Simulation summary

When CLiNaO3 in P-6 is calculated with DFT (r2SCAN), the computed electronic band gap is 5.36 eV.
When FeVOF6 in P21 is calculated with r²SCAN+rVV10, the ΔEf is -2.76 eV per atom.
When Ni3PtTh4 in Amm2 is calculated with DFT (r2SCAN), the mass per unit volume is 11.96 g/cm3, the energy relative to the most stable decomposition products is 18 meV atom⁻¹, the cohesive energy of the solid is 6.03 eV per atom and the electronic density of states at the Fermi level N(EF) is 0.66 per eV per atom.
We ran r²SCAN+U on O3Ti2 in C2/c and found that its average volume per atom is 10.7 Å³ per atom. Experiment gives O3Ti2 (R-3c) a volume of 10.53 Å³/atom (diffraction).
We ran DFT (r2SCAN) on CoGe2Zr2 in C2/m and found that its mass per unit volume is 7.60 g/cm3, its cohesive energy of the solid is 5.53 eV per atom and its electronic density of states at the Fermi level N(EF) is 0.49 per eV per atom.
We ran DFT (r2SCAN) on Ca5Pb9MnSi9O33 in P-6 (remark: the magnetic order is undecided) and found that its maximum local magnetic moment is 4.28 Bohr magnetons and its magnetization is 0.07 T.
We ran DFT (r2SCAN) on IrMn2 in Pnma and found that its average volume per atom is 14.1 Å³ per atom.
When CrO3 in R3 is calculated with r²SCAN+rVV10, the mass per unit volume is 2.72 g/cm3, the energy relative to the most stable decomposition products is 158 meV atom⁻¹ and the cohesive energy of the solid is 4.61 eV per atom. In experiments on CrO3 (Ama2), the cohesive energy is 1733.6 kJ/mol, or 4.4919 eV per atom (standard enthalpy of atomisation at 298 K). In experiments on CrO3 (orthorhombic, Ama2), the density is 2.81 g/cm³.
When AuMo2S4Cl in Pmm2 is calculated with r²SCAN+rVV10, the total magnetic moment per atom is 0.00 μB per atom.
When Cd3Hg4Sr7 in P4/mmm is calculated with DFT (r2SCAN), the computed electronic band gap is 0.00 eV.
When CrI8Li5 in Cmmm is calculated with r²SCAN+rVV10 (remark: the magnetic order is undecided), the maximum local magnetic moment is 3.10 Bohr magnetons, the magnetization is 0.09 T and the FM stabilisation energy against the most favourable competing order is 0.0 meV per magnetic atom.
We ran DD-r²SCANH with spin-orbit coupling on O6SrTh2 in P63/mmc and found that its computed electronic band gap is 6.43 eV.
We ran r²SCAN+rVV10 on hexagonal Y(OH)3 in P63/m and found that its ΔEf is -2.15 eV per atom. Experiment gives it a formation enthalpy of -1435 kJ/mol, or -2.125 eV/atom (298 K).
We ran hybrid DFT (HSE06) on Rb2Ta2O3F6 in P-3m1 and found that its ΔEf is -3.20 eV per atom.
When K2Ti6O12Se in C2/m is calculated with r²SCAN+rVV10, the G-modulus is 33 GPa and the E-modulus is 82 GPa.
We ran the RPA on formation and cohesion (on PBEsol's orbitals) on Sr2AuAs in P21/m (remark: from grey As) and found that its formation energy E_f at the RPA level is -1.06 eV per atom.
We ran DFT (r2SCAN) on As4Ge5 in C2/m and found that its G-modulus is 15 GPa and its E-modulus is 38 GPa.
When LaMnO4 in I41/amd is calculated with DFT (PBE), the ΔEf is -2.44 eV per atom.
When cubic K2TeBr6 in Fm-3m is calculated with r²SCAN+rVV10, the computed smallest direct band-gap energy Eg,dir is 2.31 eV.
When RaIn2Te4 in Cccm is calculated with hybrid DFT (HSE06), the computed electronic band gap is 1.78 eV.
When Cl6CsNb in F-43m is calculated with hybrid DFT (HSE06), the computed smallest direct band-gap energy Eg,dir is 3.34 eV.
We ran DFT (r2SCAN) on FeReSi in Cmcm and found that its G-modulus is 157 GPa and its E-modulus is 398 GPa.
We ran DFT (PBE) on RbUSe2 in R-3m and found that its total magnetic moment per atom is 0.75 μB per atom.
We ran DFT (r2SCAN) on B2ReTa in Amm2 and found that its ΔEf is -0.51 eV per atom.
When BrF2Tl3 in P4mm is calculated with HSEsol, the ΔEf is -1.39 eV per atom.
When distorted perovskite CaHfS3 is calculated with hybrid DFT (HSE06), the computed electronic band gap is 2.32 eV.
When AgCd2Se4Tl in I-4 is calculated with hybrid DFT (HSE06), the computed smallest direct band-gap energy Eg,dir is 0.59 eV.
When F8IrTc in C2/c is calculated with DFT (r2SCAN), the maximum local magnetic moment is 1.56 Bohr magnetons, the magnetization is 0.00 T and the FM stabilisation energy against the most favourable competing order is -15.1 meV per magnetic atom.
We ran r²SCAN+U+rVV10 on FeHO4P in P21 and found that its maximum local magnetic moment is 3.37 Bohr magnetons, its magnetization is 0.00 T and its FM stabilisation energy against the most favourable competing order is -10 meV per magnetic atom.
We ran r²SCAN+rVV10 on Au3S2Tl in R-3m and found that its ΔEf is -0.15 eV per atom.
We ran hybrid DFT (HSE06) on CsPaSe3 in P63/mmc and found that its computed smallest direct band-gap energy Eg,dir is 1.42 eV.
When NaLi3N4 in Cmmm (no spin) is calculated with DFT (r2SCAN), the mass per unit volume is 2.22 g/cm3, the cohesive energy of the solid is 3.42 eV per atom and the electronic density of states at the Fermi level N(EF) is 0.19 per eV per atom.